Computed values

rev-vdW-DF2 gives intermetallic Sc3Ru2Ni (Cmmm) (remark: doubtful: it includes the strain energy of another functional's geometry) a ΔEf of -0.58 eV/atom.
DFT-PBEsol gives GaAl2P2Sb (Imm2) a compression modulus of 73 GPa.
DFT-HSE06 gives LiCuGa2Se4 (lithium copper gallium selenide) (I-42m) (+1% uniaxial strain along [100], other dimensions held) a calculated Eg (direct) of 1.543 eV, a strain energy of 0.537 meV atom⁻¹ and a uniaxial stress (+ tensile, − compressive) of 0.755 GPa.
SG4 gives Rb2SeBr4 (I4/mmm) (-1% biaxial strain in the (110) plane) a strain energy of 0.505 meV atom⁻¹ and a mean in-plane stress (negative in compression) of -0.174 GPa.
HLE16 predicts that LiMg2NTe (P4/mmm) has an average high-frequency dielectric constant of 7.141 and a directionally averaged long-wavelength refractive index of 2.672.
DFT-HSE06 gives FeSi-type PdGa (on the lattice of PdAl) a calculated band gap of 0.00 eV.
TM predicts that β-Si3N4 (+0.5% biaxial strain in the (0001) plane) has a cell volume per atom of 10.5 Å3/atom. As measured, unstrained Si3N4 (P63/m) has a volume of 10.39 Å³/atom (150 K, diffraction).
DFT-PBEsol predicts that InGa4AlN6 (P3m1) has a me* of 0.16 m_e.
r²SCAN+rVV10 predicts that Zr2NiGe (P21/m) has a cell volume per atom of 17.8 Å3/atom.
DFT-r2SCAN gives Li2InAlS2Se2 (C2) a me* of 0.34 m_e.
SCAN predicts that NaSrInF6 (P312) has a calculated Eg (direct) of 6.366 eV.
DFT-PBEsol predicts that Na3TaS2Se2 (Fmm2) has a mh* (harmonic average over directions) of 0.704 m_e, an isotropic shear modulus μ (Hill approximation) of 8.74 GPa, an E_Hill of 23.25 GPa, a VRH Poisson's ratio of 0.330 and a speed of sound (longitudinal, polycrystalline) of 2.900 km/s.
PET-OMat-S+D3(BJ) (machine-learned potential) gives Sc2GaAlN4 (P4/mmm) (remark: without LO-TO splitting) a highest Γ-point phonon frequency of 736 cm⁻¹.
DFT (LDA) gives Pb4ZnS4Te (Imm2) a ΔEf of -0.31 eV/atom.
DFT-r2SCAN gives KSnSe2S (P-1) an average high-frequency dielectric constant of 5.441 and a directionally averaged long-wavelength refractive index of 2.333.
rev-vdW-DF2 gives TiPt2Se6 (titanium platinum selenide) (P-3m1) (at 2 GPa) a cell volume per atom of 20.9 Å3/atom.
DFT-r2SCAN gives intermetallic SrMgAl4 (P6/mmm) (on the lattice of SrMgGa4) an average nearest-neighbor distance ⟨dNN⟩ of 2.806 Å and a mean bond length between the Al site and its 10 nearest neighbours of 2.988 Å.
DFT-HSE06 predicts that Ca4Cd4SiGe3 (I4mm) has a cell volume per atom of 23.9 Å3/atom.
DFT-PBEsol gives ordered MgS0.25Se0.75 (Pm-3m) a calculated band gap of 1.89 eV.
DFT-PBEsol predicts that intermetallic Cr4Ir3Rh (I4/mmm) (remark: doubtful: the cell and its end members may not have kept one structure) has an excess enthalpy over a mechanical mixture of P4/mmm CrRh and P4/mmm CrIr of -3.552 meV atom⁻¹.
LAK gives RhPTe (P213) a mh* (harmonic average over directions) of 0.298 m_e.
DFT (LDA) predicts that intermetallic IrCuAl6 (P4/mmm) has a density of electronic states g(E) within roughly 0.2 eV on either side of the Fermi level of 0.376 states/eV per atom.
PET-OMAD-S (machine-learned potential) gives Ti4Ir3RhSb4 (P-43m) a ΔEf of -0.80 eV/atom.
r²SCAN+rVV10 predicts that SrGeCl (R-3m) has a cell volume per atom of 27.6 Å3/atom.